First-principles data

| Compound | Symmetry | System | Method | Remark | Result | lab value |
|---|---|---|---|---|---|---|
| LaYSiSe | R3m | - | WC | - | electronic DOS in a window of about ±0.2 eV centered on the Fermi energy 0.294 states/eV per atom; Fermi velocity averaged over the Fermi surface 3.494 10⁵ m/s | - |
| Sn5Pb4Si | R3m | - | r²SCAN | - | electronic DOS in a window of about ±0.2 eV centered on the Fermi energy 0.179 states/eV per atom | - |
| nickel disilicide | Fm$\bar{3}$m | (111) plane strained biaxially by +3.6% | LDA | - | electronic DOS in a window of about ±0.2 eV centered on the Fermi energy 0.326 states/eV per atom; Fermi velocity averaged over the Fermi surface 6.710 10⁵ m/s; directionally averaged bare plasma frequency 5.995 eV; intraband plasma frequency ω$_{p}$ (E ∥ ab) 6.192 eV; Drude ħω_p (c-axis component) 5.580 eV; directionally averaged resistivity–mean free path product 11.21 10⁻¹⁶ Ω m² | unstrained NiSi2 (Fm-3m): plasma energy 4.6 eV (Drude fit to optical constants); unstrained NiSi2 (Fm-3m): plasma energy 4.6 eV |
| Ta$_{2}$CuRuNi$_{2}$Ga$_{2}$ | C222 | - | r²SCAN | - | electronic DOS in a window of about ±0.2 eV centered on the Fermi energy 0.459 states/eV per atom; G$_{Hill}$ 61.74 GPa; VRH Young's modulus 168.6 GPa; Poisson's ratio (Hill) 0.365; polycrystalline longitudinal elastic wave velocity v$_{l}$ 4.951 km s⁻¹; S-wave velocity of the polycrystalline material 2.281 km s⁻¹ | - |
| In$_{3}$Sn | I4/mmm | - | BEEF-vdW | doubtful | electronic DOS in a window of about ±0.2 eV centered on the Fermi energy 0.473 states/eV per atom | - |
| Hf$_{4}$VRu | P4/mmm | - | HSE12s | not the ground state | electronic DOS in a window of about ±0.2 eV centered on the Fermi energy 0.617 states/eV per atom; spin polarisation in the vicinity of the Fermi level -13.10 %; maximum site-projected spin moment 2.635 μB | - |
| TaNbPd$_{2}$ | P4mm | in the unit cell of TaVPd$_{2}$ | r²SCAN+SOC | - | electronic DOS in a window of about ±0.2 eV centered on the Fermi energy 0.598 states/eV per atom; Fermi velocity averaged over the Fermi surface 4.235 10⁵ m/s | - |
| C15 ZrCo$_{2}$ | - | uniaxial [001] strain of +0.8% | WC | - | electronic DOS in a window of about ±0.2 eV centered on the Fermi energy 1.271 states/eV per atom | - |
| TaCoCuAl | Pmm2 | - | HSE06 | - | electronic DOS in a window of about ±0.2 eV centered on the Fermi energy 0.418 states/eV per atom; Fermi velocity averaged over the Fermi surface 4.602 10⁵ m/s | - |
| YNiB$_{2}$ | Amm2 | external pressure of 6 GPa | HSE06 | - | electronic DOS in a window of about ±0.2 eV centered on the Fermi energy 0.373 states/eV per atom; Fermi velocity averaged over the Fermi surface 3.810 10⁵ m/s | - |
| CaLaAuGa | F$\bar{4}$3m | - | MS-PBEl | - | electronic DOS in a window of about ±0.2 eV centered on the Fermi energy 0.605 states/eV per atom; Fermi velocity averaged over the Fermi surface 5.054 10⁵ m/s | - |
| ScZr2N3 | P-3m1 | - | HISS+SOC | - | electronic DOS in a window of about ±0.2 eV centered on the Fermi energy 0.212 states/eV per atom | - |
| Zr2CoSi2 | C2/m | -2% uniaxial strain along [100] | r²SCAN+SOC | - | electronic DOS in a window of about ±0.2 eV centered on the Fermi energy 0.647 states/eV per atom | - |
| MgYCu$_{2}$Ga$_{2}$ | P$\bar{3}$m1 | - | r²SCAN | - | electronic DOS in a window of about ±0.2 eV centered on the Fermi energy 0.450 states/eV per atom; directionally averaged bare plasma frequency 5.649 eV; intraband plasma frequency ω$_{p}$ (E ∥ ab) 6.102 eV; Drude ħω_p (c-axis component) 4.611 eV; directionally averaged resistivity–mean free path product 11.11 10⁻¹⁶ Ω m²; product of resistivity and electron mean free path in the ab plane 9.770 10⁻¹⁶ Ω m² | - |
| MoNbRuCu | P2/m | on the lattice of TaNbRuCu | WC | - | electronic DOS in a window of about ±0.2 eV centered on the Fermi energy 0.844 states/eV per atom; Fermi velocity averaged over the Fermi surface 3.979 10⁵ m/s; directionally averaged bare plasma frequency 5.528 eV; directionally averaged resistivity–mean free path product 8.072 10⁻¹⁶ Ω m² | - |
| TiAgCo$_{4}$ | F$\bar{4}$3m | - | r²SCAN | doubtful | electronic DOS in a window of about ±0.2 eV centered on the Fermi energy 0.979 states/eV per atom; spin polarisation in the vicinity of the Fermi level -51.02 %; maximum site-projected spin moment 1.830 μB | - |
| HfTiGe$_{2}$ | P2/m | - | GAM | - | electronic DOS in a window of about ±0.2 eV centered on the Fermi energy 0.495 states/eV per atom; Fermi velocity averaged over the Fermi surface 3.854 10⁵ m/s; directionally averaged bare plasma frequency 4.303 eV; directionally averaged resistivity–mean free path product 14.42 10⁻¹⁶ Ω m² | - |
| Ge$_{4}$C | R3m | +3% biaxial strain in (0001), no Poisson relaxation | r²SCAN+SOC | - | electronic DOS in a window of about ±0.2 eV centered on the Fermi energy 0.091 states/eV per atom; elastic strain energy 20.60 meV per atom; mean in-plane stress σ$_{∥}$ (positive = tensile) 5.580 GPa | - |
| HfTaAl$_{2}$ | Cmmm | - | MS1 | - | electronic DOS in a window of about ±0.2 eV centered on the Fermi energy 0.554 states/eV per atom; Fermi velocity averaged over the Fermi surface 5.057 10⁵ m/s | - |
| Y$_{2}$ZrAs$_{3}$ | I4/mmm | - | WC | - | electronic DOS in a window of about ±0.2 eV centered on the Fermi energy 0.300 states/eV per atom | - |
| ScTiB$_{4}$ | Immm | - | r²SCAN+SOC | - | electronic DOS in a window of about ±0.2 eV centered on the Fermi energy 0.216 states/eV per atom | - |
| CaZn$_{2}$GaSi | I$\bar{4}$m2 | - | r²SCAN | - | electronic DOS in a window of about ±0.2 eV centered on the Fermi energy 0.210 states/eV per atom; directionally averaged bare plasma frequency 5.560 eV; intraband plasma frequency ω$_{p}$ (E ∥ ab) 6.626 eV; Drude ħω_p (c-axis component) 2.220 eV; directionally averaged resistivity–mean free path product 17.57 10⁻¹⁶ Ω m²; product of resistivity and electron mean free path in the ab plane 12.74 10⁻¹⁶ Ω m² | - |
| PdPt$_{5}$Ag$_{2}$ | Immm | +1.6% uniaxial deformation along [001], cell otherwise fixed | PBEsol | - | electronic DOS in a window of about ±0.2 eV centered on the Fermi energy 0.965 states/eV per atom; elastic strain energy 3.578 meV per atom; uniaxial stress σ (positive in tension) 4.517 GPa | - |
| Ti5Al | Cmmm | - | PBEsol | - | electronic DOS in a window of about ±0.2 eV centered on the Fermi energy 1.263 states/eV per atom; directionally averaged bare plasma frequency 3.038 eV; directionally averaged resistivity–mean free path product 11.59 10⁻¹⁶ Ω m² | - |
| TaWS$_{3}$Te | P3m1 | uniaxial [1$\bar{1}$00] strain of +3% | rVV10 | - | electronic DOS in a window of about ±0.2 eV centered on the Fermi energy 0.480 states/eV per atom; elastic strain energy 9.479 meV per atom; uniaxial stress σ (positive in tension) 4.666 GPa | - |
| Ba$_{2}$MgIn$_{3}$ | Cm | - | HISS | - | electronic DOS in a window of about ±0.2 eV centered on the Fermi energy 0.399 states/eV per atom | - |
| CaIrGaAl | R3m | - | r²SCAN+rVV10 | - | electronic DOS in a window of about ±0.2 eV centered on the Fermi energy 0.357 states/eV per atom; Fermi velocity averaged over the Fermi surface 5.988 10⁵ m/s | - |
| Mg2Pd | I4/mmm | - | r²SCAN | - | electronic DOS in a window of about ±0.2 eV centered on the Fermi energy 0.351 states/eV per atom; Fermi velocity averaged over the Fermi surface 9.089 10⁵ m/s; directionally averaged bare plasma frequency 7.231 eV; intraband plasma frequency ω$_{p}$ (E ∥ ab) 7.440 eV; Drude ħω_p (c-axis component) 6.795 eV; directionally averaged resistivity–mean free path product 9.930 10⁻¹⁶ Ω m² | - |
| Ag4ZnCuAl2 | Cmmm | - | LDA | - | electronic DOS in a window of about ±0.2 eV centered on the Fermi energy 0.229 states/eV per atom | - |
| Ti2Ge | P4/nmm | - | HSE12s | - | electronic DOS in a window of about ±0.2 eV centered on the Fermi energy 0.672 states/eV per atom | - |
| SrNi$_{2}$Ga$_{3}$ | P6/mmm | - | LDA | - | electronic DOS in a window of about ±0.2 eV centered on the Fermi energy 0.705 states/eV per atom | - |
| Y4Rh3Pd | P4/mmm | - | HISS | - | electronic DOS in a window of about ±0.2 eV centered on the Fermi energy 0.371 states/eV per atom | - |